CaMgMn [Pnma, orthorhombic]
functional: PBE
net moment: 1.27 μB per atom

MoAg [Cmmm, orthorhombic]
functional: PBE
density of states within about 0.2 eV of the Fermi level: 0.662 states/eV per atom
mean Fermi velocity: 5.846 10⁵ m/s

fluorite cerium dioxide, +1.5% (111) biaxial strain
functional: LAK
volume: 14.0 Å³ per atom
measured: unstrained CeO2 (Fm-3m): volume 13.20 Å³/atom (diffraction)

Ag6SiMoO8 [R3]
functional: PBE
mean electron mass: 0.59 electron masses

BaSnTi$_2$O$_6$ [Imm2, orthorhombic]
functional: GW (G0W0 from PBE)
theoretical band gap: 3.06 eV

WMoSi$_4$ [P4/mmm, tetragonal]
functional: PBEsol
resistivity times mean free path, ρλ (along c): 41.11 10⁻¹⁶ Ω m²

Hg2SSe [Cm], +2.4% biaxial strain in the (001) plane
functional: r2SCAN+rVV10
volume: 27.8 Å³ per atom

Ga$_3$P$_2$As [Imm2, orthorhombic], under uniaxial strain of -2.4% in the [001] direction
functional: PBE
theoretical smallest direct gap: 1.061 eV